1. HfSn₃O₈ (space group Pmmm, No. 47), +4.5% biaxial (010) strain at constant perpendicular cell length: DFT-PBEsol (remark: without LO-TO splitting) highest-frequency Γ mode without LO–TO splitting 685 cm⁻¹
2. MgZnO₂ (space group P3m1, No. 156): r²SCAN+rVV10 (remark: without LO-TO splitting) highest-frequency Γ mode without LO–TO splitting 548 cm⁻¹
3. RbYOTe (space group Pmm2, No. 25), (001) plane strained biaxially by -1.5%: DFT-PBEsol (remark: without LO-TO splitting) highest-frequency Γ mode without LO–TO splitting 408 cm⁻¹
4. Zn₄Te₃Se (space group P-43m, No. 215): Stillinger-Weber (force field) (remark: without LO-TO splitting) highest-frequency Γ mode without LO–TO splitting 302 cm⁻¹
5. NbMoWTiO₈ (space group Pm, No. 6): PET-OMat-S (machine-learned potential) (remark: doubtful: it relaxed to a cell whose proportions differ from the given one's by over 8%; without LO-TO splitting) highest-frequency Γ mode without LO–TO splitting 746 cm⁻¹
6. A15 Mo₃Al: PET-OMat-S (machine-learned potential) (remark: without LO-TO splitting) highest-frequency Γ mode without LO–TO splitting 341 cm⁻¹
7. CSi₃O₈ (space group C2, No. 5): MACE-MPA-0+D3(BJ) (machine-learned potential) (remark: without LO-TO splitting) highest-frequency Γ mode without LO–TO splitting 1154 cm⁻¹
8. BaSnN₃ (space group Pm-3m, No. 221): DFT-r2SCAN (remark: without LO-TO splitting) highest-frequency Γ mode without LO–TO splitting 645 cm⁻¹
9. SiWO₄ (space group Cmmm, No. 65), using the SiGeO₄ cell parameters: SevenNet-0 (machine-learned potential) (remark: without LO-TO splitting) highest-frequency Γ mode without LO–TO splitting 1238 cm⁻¹
10. ScCdGe (space group P63mc): PET-OMAD-S (machine-learned potential) (remark: without LO-TO splitting) highest-frequency Γ mode without LO–TO splitting 232 cm⁻¹
11. InGaPAs (space group R3m, No. 160), (0001) plane strained biaxially by -0.75%: PET-MAD-S 1.6 (machine-learned potential) (remark: without LO-TO splitting) highest-frequency Γ mode without LO–TO splitting 320 cm⁻¹
12. W₅Nb (space group Cmmm, No. 65): DFT-PBE (remark: without LO-TO splitting) highest-frequency Γ mode without LO–TO splitting 224 cm⁻¹
13. Ta₄CN (space group P-3, No. 147): PET-MAD-S 1.6 (machine-learned potential) (remark: without LO-TO splitting) highest-frequency Γ mode without LO–TO splitting 678 cm⁻¹
14. ZrVCN (space group P4/mmm, No. 123): PET-MAD-S 1.6 (machine-learned potential) (remark: without LO-TO splitting) highest-frequency Γ mode without LO–TO splitting 616 cm⁻¹
15. HgIn (space group R-3m, No. 166), (0001) plane strained biaxially by +2.4%: PET-OMAD-S (machine-learned potential) (remark: without LO-TO splitting) highest-frequency Γ mode without LO–TO splitting 127 cm⁻¹
16. HfZrS₄ (space group P2/m, No. 10), shear strain of +2.25% between the [010] and [100] directions: PBE+D3(BJ) (remark: without LO-TO splitting) highest-frequency Γ mode without LO–TO splitting 329 cm⁻¹
17. CsRbAgInF₆ (space group F-43m, No. 216): PET-MAD-S 1.6 (machine-learned potential) (remark: without LO-TO splitting) highest-frequency Γ mode without LO–TO splitting 507 cm⁻¹
18. PdFe (space group R-3m, No. 166): EAM (force field) (remark: without LO-TO splitting) highest-frequency Γ mode without LO–TO splitting 245 cm⁻¹
19. SnGe₂Si₃N₈ (space group Pm, No. 6), 15 GPa: DFT-r2SCAN (remark: without LO-TO splitting) highest-frequency Γ mode without LO–TO splitting 1074 cm⁻¹
20. YScGaN3 (space group P3m1), -2% biaxial strain in the (0001) plane: DFT-PBE (remark: without LO-TO splitting) highest-frequency Γ mode without LO–TO splitting 621 cm⁻¹
21. RuIrCo₂ (space group P4/mmm, No. 123), using the TaIrCo₂ cell parameters: PET-OMat-S (machine-learned potential) (remark: without LO-TO splitting) highest-frequency Γ mode without LO–TO splitting 180 cm⁻¹
22. HfGeO₄ (space group I-4m2, No. 119): PET-OMat-S (machine-learned potential) (remark: without LO-TO splitting) highest-frequency Γ mode without LO–TO splitting 716 cm⁻¹
23. InBAl₂P₄ (space group Pm, No. 6): PET-OMat-S+D3(BJ) (machine-learned potential) (remark: without LO-TO splitting) highest-frequency Γ mode without LO–TO splitting 650 cm⁻¹
24. O1-NiO₂ (space group P-3m1, No. 164), +1.5% biaxial (0001) strain at constant perpendicular cell length: PBE+D3(BJ) (remark: without LO-TO splitting) highest-frequency Γ mode without LO–TO splitting 613 cm⁻¹
25. Hg₄S₂SeTe (space group P3m1, No. 156): Stillinger-Weber (force field) (remark: without LO-TO splitting) highest-frequency Γ mode without LO–TO splitting 337 cm⁻¹
26. Fe₅W₃ (space group Im-3m, No. 229): PET-OMat-S (machine-learned potential) (remark: without LO-TO splitting) highest-frequency Γ mode without LO–TO splitting 249 cm⁻¹
27. Ir3Si (space group Pm-3m), on the lattice of Ni3Si: DFT-PBE (remark: without LO-TO splitting) highest-frequency Γ mode without LO–TO splitting 407 cm⁻¹
28. Mg₄SeTe₃ (space group P3m1, No. 156): DFT-PBEsol (remark: without LO-TO splitting) highest-frequency Γ mode without LO–TO splitting 301 cm⁻¹
29. MgZnAl4O8 (space group F-43m): DFT-PBEsol (remark: without LO-TO splitting) highest-frequency Γ mode without LO–TO splitting 750 cm⁻¹
30. α-GeTe, (10-10) plane strained biaxially by -1.6%: DFT-PBE (remark: without LO-TO splitting) highest-frequency Γ mode without LO–TO splitting 160 cm⁻¹; vs measured: unstrained GeTe (rhombohedral ferroelectric, R3m): highest zone-centre phonon 127 cm⁻¹ (Raman scattering)
31. SnGeS₂ (space group P4/nmm, No. 129): rev-vdW-DF2 (remark: without LO-TO splitting) highest-frequency Γ mode without LO–TO splitting 242 cm⁻¹
32. ZnO (space group F-43m), +2% biaxial strain in the (111) plane: RPBE (remark: without LO-TO splitting) highest-frequency Γ mode without LO–TO splitting 333 cm⁻¹; vs measured: ZnO (P63mc): highest zone-centre phonon 552 cm⁻¹ (the silent B1 mode, at 10 K, by inelastic neutron scattering, on a single crystal)